Calculated properties

Formula & Space group & System & Functional & Remark & Result & experiment \\
\hline
hcp Hf & P63/mmc & -1% biaxial strain in the (10-10) plane & HSE06 & - & volume 22.5 Å³ per atom & unstrained Hf (P63/mmc): volume 22.35 Å³/atom (diffraction) \\
27R-SiC & R3m & +1% uniaxial strain along [0001] & DD-r2SCANH & - & computed smallest direct gap 4.562 eV & unstrained SiC (3C, F-43m): smallest direct gap 6.0 eV (298 K) \\
In4P2NSb & P3m1 & - & PBEsol & without LO-TO splitting & top optical phonon 506 cm⁻¹ & - \\
RbSnP & R3m & - & PBEsol & doubtful & mean electronic relative permittivity 9.321; mean lattice thermal conductivity at 300 K 3.478 W/(m K); lattice thermal conductivity across the c axis at 300 K 4.101 W/(m K); lattice thermal conductivity along the c axis at 300 K 2.233 W/(m K); mean lattice thermal conductivity at 300 K with a single isotope of each element 3.591 W/(m K); long-wavelength refractive index (mean over directions) 3.053 & - \\
CsSn2F5 & I4/mmm & - & PBEsol & - & mean electron mass 0.41 electron masses & - \\
Nb3W5 & I-4m2 & - & HSE06 & - & density of states within about 0.2 eV of the Fermi level 0.407 states/eV per atom & - \\
Ba3Ca2SnS6 & C2 & - & r2SCAN & - & energy of formation -2.06 eV per atom & - \\
LaInTe2 & R3m & +2% uniaxial strain along [11-20] & PBEsol & - & energy relative to the unstrained cell 1.175 meV/atom; uniaxial stress, positive in tension 0.519 GPa & - \\
YAgF4 & P4/mmm & - & PBE0-1/3 & - & computed smallest direct gap 6.495 eV; median energy of the optical transitions 15.88 eV & - \\
MoVB4 & P6/mmm & - & HSEsol+SOC & - & computed band gap 0.00 eV & - \\
wurtzite CdS & P63mc & -0.75% uniaxial strain along [1-100] & HISS+SOC & - & volume 25.0 Å³ per atom & unstrained CdS (P63mc): volume 25.12 Å³/atom (diffraction) \\
RbBe4As3 & P4/mmm & - & PBEsol & - & elastic Debye temperature 365.9 K & - \\
YCo4Ga & F-43m & -1% uniaxial strain along [001] & PBEsol & - & density of states within about 0.2 eV of the Fermi level 1.359 states/eV per atom; spin polarisation near the Fermi level -57.87 %; largest spin moment on one atom 1.112 μB; energy relative to the unstrained cell 0.241 meV/atom; uniaxial stress, positive in tension -0.631 GPa & unstrained YCo4Ga (alloy, P6/mmm): ordered moment 0.7 μB (for Co, 2 K, powder neutron diffraction) \\
Pd3In & Pm-3m & +1.6% uniaxial strain along [110] & HSE06 & - & computed band gap 0.00 eV & - \\
CsVBr6 & C2/m & on the lattice of CsVCl6 & TASK & - & computed band gap 0.37 eV & - \\
AgSbSe2S & Cmc21 & - & BLYP & doubtful: it includes the strain energy of another functional's geometry & energy of formation 0.03 eV per atom & - \\
CuAlS2 & C2 & - & PBEsol & - & computed band gap 1.91 eV & CuAlS2 (chalcopyrite, I-42d): band gap 3.49 eV \\
AgPdCuSn & I-4m2 & - & MACE-MPA-0 (machine-learned potential) & - & shear modulus (Hill average) 26.69 GPa; Young's modulus (Hill average) 73.50 GPa; elastic constant C11 120.5 GPa; elastic constant C12 86.91 GPa; elastic constant C13 89.52 GPa; elastic constant C33 124.0 GPa & - \\
In4PAsSb2 & Amm2 & - & PBEsol & - & energy of formation -0.10 eV per atom & - \\
PtCuAl2 & Cm & - & PBEsol & - & density 9.349 g/cm³; mean distance to the nearest neighbour 2.553 Å; lattice constant a 8.671 Å; lattice constant b 3.322 Å; lattice constant c 4.082 Å; β of the conventional cell 109.2 ° & - \\
Ag4CdN2 & R-3m & - & PBEsol & - & density of states within about 0.2 eV of the Fermi level 0.322 states/eV per atom & - \\
TiAl3-type TaNi3 & - & +2.4% biaxial strain in the (100) plane, other dimensions held & PET-OMat-S (machine-learned potential) & - & energy relative to the unstrained cell 19.98 meV/atom; mean in-plane stress, positive in tension 10.11 GPa & - \\
FePtNi2 & F222 & - & AM05 & - & net moment 1.10 μB per atom & - \\
KInW2O8 & P-3m1 & - & rMS-RPBEl & doubtful & hole mass (harmonic mean over directions) 3.039 m_e & - \\
Sc2HfIr2 & P-3m1 & +2.25% uniaxial strain along [11-20], other dimensions held & BLYP & - & density of states within about 0.2 eV of the Fermi level 0.632 states/eV per atom; energy relative to the unstrained cell 6.386 meV/atom; uniaxial stress, positive in tension 4.236 GPa & - \\
NaSnGaF6 & P3 & - & ωB97X & - & computed band gap 10.25 eV & - \\
ordered Cs1.5Rb0.5Te & P-4m2 & -0.75% biaxial strain in the (001) plane & r2SCAN & without LO-TO splitting & top optical phonon 80 cm⁻¹ & - \\
GeSi6C & R3m & - & r2SCAN & - & lowest optical phonon at the zone centre (negative if imaginary) 91.31 cm⁻¹ & - \\
LuCu4In & F-43m & +1.2% biaxial strain in the (001) plane & r2SCAN & - & density 9.939 g/cm³; mean distance to the nearest neighbour 2.647 Å; shortest distance from Lu to its first shell of neighbours 2.936 Å; longest distance from Lu to its first shell of neighbours 3.091 Å; strain normal to the (001) plane -1.048 % & - \\
Ca2PtAuP2 & P-6m2 & +4.5% biaxial strain in the (001) plane & HISS+SOC & - & computed band gap 0.00 eV & - \\
CdGeTeO6 & P312 & - & AK13 & - & mean electronic relative permittivity 3.490; long-wavelength refractive index (mean over directions) 1.868; birefringence (extraordinary less ordinary index) -0.156 & - \\
SrMgAu2 & P4/mmm & - & MS-B86bl & doubtful & mean Fermi velocity 7.074 10⁵ m/s & - \\